Calculated properties

Q: What does HSE06+D3 give for C18H10Br2N2 in P21/c (remark: doubtful: two programs disagree under rVV10)?
A: The cell parameter along the c axis is 8.076 Å.

Task: estimate the hybrid DFT (HSE06) result for F₃InK in R3 (remark: doubtful: two programs disagree under PBEsol).
Answer: cell parameter along the c axis 16.95 Å

Task: estimate the DFT (r2SCAN) result for Co₃Ru₃TiW in P4̄m2 ((100) biaxial strain, ε = +1%).
Answer: cell parameter along the c axis 7.464 Å, calculated density 11.53 g/cm^3, average nearest-neighbor distance 2.571 Å, min. Ti–1NN distance 2.621 Å, distance from titanium to the furthest atom in its first coordination sphere 2.716 Å and strain along the (100) plane normal -1.258 %

Task: estimate the hybrid DFT (HSE06) result for chalcopyrite CuGaS2 in I-42d (+1.5% uniaxial strain along [100]).
Answer: cell parameter along the c axis 10.48 Å, calculated density 4.302 g/cm^3, average nearest-neighbor distance 2.304 Å, min. Cu–1NN distance 2.332 Å, distance from copper to the furthest atom in its first coordination sphere 2.333 Å and average lateral strain -0.349 %
Experiment gives unstrained CuGaS2 (chalcopyrite, I-42d) a = 5.351, c = 10.484 Å (single crystal, X-ray diffraction). Experiment gives unstrained CuGaS2 (gallite, I-42d) a density of 4.35 g/cm³ (calculated from X-ray cell).

Q: What does DFT (r2SCAN) give for Mg4ZnGa in P4/mmm (+1.5% uniaxial strain along [100])?
A: The cell parameter along the c axis is 10.94 Å, the calculated density is 3.286 g/cm^3, the average nearest-neighbor distance is 2.850 Å, the min. Zn–1NN distance is 2.835 Å, the distance from zinc to the furthest atom in its first coordination sphere is 2.835 Å and the average lateral strain is -0.460 %.

Task: estimate the DFT (r2SCAN) result for Cu₂Ge₁₂LaSr in I4/mmm ((100) biaxial strain, ε = +1%).
Answer: cell parameter along the c axis 13.45 Å, calculated density 6.146 g/cm^3, average nearest-neighbor distance 2.603 Å, min. Cu–1NN distance 2.606 Å, distance from copper to the furthest atom in its first coordination sphere 2.924 Å and strain along the (100) plane normal -1.342 %

Task: estimate the DFT (r2SCAN) result for Hf2Ir2CoNiAl2 in P-4m2 (+2% uniaxial strain along [100]).
Answer: cell parameter along the c axis 6.122 Å, calculated density 12.72 g/cm^3, average nearest-neighbor distance 2.662 Å, min. Ni–1NN distance 2.663 Å, distance from nickel to the furthest atom in its first coordination sphere 2.724 Å and average lateral strain -0.622 %

Task: estimate the DFT (r2SCAN) result for Ba₄BiO₆ in R3̄c ((101̄0) biaxial strain, ε = -1.2%).
Answer: cell parameter along the c axis 12.82 Å, calculated density 6.834 g/cm^3, average nearest-neighbor distance 2.436 Å, min. O–1NN distance 2.273 Å, distance from oxygen to the furthest atom in its first coordination sphere 2.281 Å and strain along the (101̄0) plane normal 1.150 %

Q: What does hybrid DFT (HSE06) give for BeMg₃S₂Se₂ in R3m ((101̄0) biaxial strain, ε = -2.25%)?
A: The cell parameter along the c axis is 38.60 Å, the calculated density is 2.784 g/cm^3, the average nearest-neighbor distance is 2.331 Å, the min. Mg–1NN distance is 2.412 Å, the distance from magnesium to the furthest atom in its first coordination sphere is 2.535 Å and the strain along the (101̄0) plane normal is 7.028 %.

Task: estimate the DFT (r2SCAN) result for Ta2MnPd9 in I4/mmm (-1.2% uniaxial strain along [100]) (remark: not the ground state).
Answer: cell parameter along the c axis 23.69 Å, calculated density 12.66 g/cm^3, average nearest-neighbor distance 2.736 Å, min. Pd–1NN distance 2.726 Å, distance from palladium to the furthest atom in its first coordination sphere 2.828 Å and average lateral strain 0.369 %

Q: What does DFT (r2SCAN) give for Au₄W in I4/m (under uniaxial strain of -1% in the [100] direction)?
A: The cell parameter along the c axis is 4.190 Å, the calculated density is 18.95 g/cm^3, the average nearest-neighbor distance is 2.820 Å, the min. W–1NN distance is 2.825 Å, the distance from tungsten to the furthest atom in its first coordination sphere is 2.903 Å and the average lateral strain is 0.468 %.

Task: estimate the r2SCAN+D3(BJ) result for C₁₂H₆Se₆ in C2/c (external pressure of 6 GPa) (remark: doubtful: two programs disagree under rVV10).
Answer: cell parameter along the c axis 5.717 Å
Experimentally, C12H6Se6 (C2/c) has a = 24.64, b = 11.077, c = 5.64 Å (single crystal, 295.02 K, single-crystal X-ray diffraction, on the paper's own axes).

Task: estimate the DFT (r2SCAN) result for SrCu2O2 in I41/amd (+3% biaxial strain in the (100) plane).
Answer: cell parameter along the c axis 10.14 Å, calculated density 5.416 g/cm^3, average nearest-neighbor distance 1.987 Å, min. O–1NN distance 1.848 Å, distance from oxygen to the furthest atom in its first coordination sphere 1.864 Å and strain along the (100) plane normal -2.716 %
Experiment gives unstrained SrCu2O2 (I41/amd) a = 5.48, c = 9.82 Å and a density of 5.54 g/cm³ (single crystal, X-ray density, X-ray diffraction).

Q: What does DFT (r2SCAN) give for TlSe-type In₀.₅Ga₀.₅Te (under uniaxial strain of +1% in the [100] direction)?
A: The cell parameter along the c axis is 6.775 Å, the calculated density is 5.879 g/cm^3, the average nearest-neighbor distance is 2.837 Å, the min. Te–1NN distance is 2.653 Å, the distance from tellurium to the furthest atom in its first coordination sphere is 2.653 Å and the average lateral strain is -0.251 %.

Task: estimate the DFT (r2SCAN) result for CaFeIrGe2 in I-4m2 (-0.75% biaxial strain in the (100) plane).
Answer: cell parameter along the c axis 10.63 Å, calculated density 8.260 g/cm^3, average nearest-neighbor distance 2.583 Å, min. Fe–1NN distance 2.445 Å, distance from iron to the furthest atom in its first coordination sphere 2.459 Å and strain along the (100) plane normal 0.666 %

Task: estimate the DFT (r2SCAN) result for Nb₃Si₂ in P4/mbm ((100) biaxial strain, ε = -0.8%).
Answer: cell parameter along the c axis 3.475 Å, calculated density 7.086 g/cm^3, average nearest-neighbor distance 2.528 Å, min. Nb–1NN distance 2.583 Å, distance from niobium to the furthest atom in its first coordination sphere 2.677 Å and strain along the (100) plane normal 0.647 %

Q: What does hybrid DFT (HSE06) give for CdMgSeTe in R3m ((101̄0) biaxial strain, ε = +1%)?
A: The cell parameter along the c axis is 21.98 Å, the calculated density is 4.577 g/cm^3, the average nearest-neighbor distance is 2.691 Å, the min. Cd–1NN distance is 2.677 Å, the distance from cadmium to the furthest atom in its first coordination sphere is 2.796 Å and the strain along the (101̄0) plane normal is -0.939 %.

Q: What does hybrid DFT (HSE06) give for Ba2LaRuO6 in R-3 (+1.6% uniaxial strain along [1-100])?
A: The cell parameter along the c axis is 14.63 Å, the calculated density is 6.514 g/cm^3, the average nearest-neighbor distance is 2.159 Å, the min. O–1NN distance is 1.950 Å, the distance from oxygen to the furthest atom in its first coordination sphere is 1.956 Å and the average lateral strain is -0.614 %.

Task: estimate the DFT (r2SCAN) result for BiO₆SbY₂ in R3 (remark: doubtful).
Answer: cell parameter along the c axis 15.69 Å and average nearest-neighbor distance 2.089 Å

Q: What does hybrid DFT (HSE06) give for Ag₇F₃₁Zr₆ in R3̄ (under uniaxial strain of -1% in the [112̄0] direction)?
A: The cell parameter along the c axis is 9.939 Å, the calculated density is 5.590 g/cm^3, the average nearest-neighbor distance is 2.169 Å, the min. Ag–1NN distance is 2.463 Å, the distance from silver to the furthest atom in its first coordination sphere is 3.177 Å and the average lateral strain is 0.375 %.
As measured, unstrained Ag7F31Zr6 (R-3) has a = 14.009, c = 9.79 Å (diffraction).

Q: What does DFT (r2SCAN) give for Cu₂Ga₂O₅Se₂Sr₃ in I4/mmm (under uniaxial strain of +0.5% in the [100] direction)?
A: The cell parameter along the c axis is 27.34 Å, the calculated density is 6.055 g/cm^3, the average nearest-neighbor distance is 2.237 Å, the min. Se–1NN distance is 2.489 Å, the distance from selenium to the furthest atom in its first coordination sphere is 2.495 Å and the average lateral strain is -0.187 %.

Task: estimate the DFT (r2SCAN) result for IrCu5 in R32 (-1.5% biaxial strain in the (10-10) plane).
Answer: cell parameter along the c axis 12.48 Å, calculated density 11.84 g/cm^3, average nearest-neighbor distance 2.543 Å, min. Ir–1NN distance 2.554 Å, distance from iridium to the furthest atom in its first coordination sphere 2.602 Å and strain along the (101̄0) plane normal 1.784 %

Q: What does DFT (r2SCAN) give for MoSi2-type AlCr₂ (under uniaxial strain of +1% in the [100] direction)?
A: The cell parameter along the c axis is 8.608 Å, the calculated density is 5.843 g/cm^3, the average nearest-neighbor distance is 2.448 Å, the min. Cr–1NN distance is 2.363 Å, the distance from chromium to the furthest atom in its first coordination sphere is 2.363 Å and the average lateral strain is -0.267 %.
In the lab, unstrained AlCr2 (C48 type, I4/mmm) shows a = 3.004, c = 8.647 Å. In the lab, unstrained AlCr2 (I4/mmm) shows a density of 5.633 g/cm³ (X-ray).

Task: estimate the DFT-PBEsol result for Co₂Nb in P6₃/mmc ((101̄0) biaxial strain, ε = -4.5%).
Answer: cell parameter along the c axis 7.307 Å, calculated density 10.02 g/cm^3, average nearest-neighbor distance 2.377 Å, min. Nb–1NN distance 2.617 Å, distance from niobium to the furthest atom in its first coordination sphere 2.932 Å and strain along the (101̄0) plane normal 4.167 %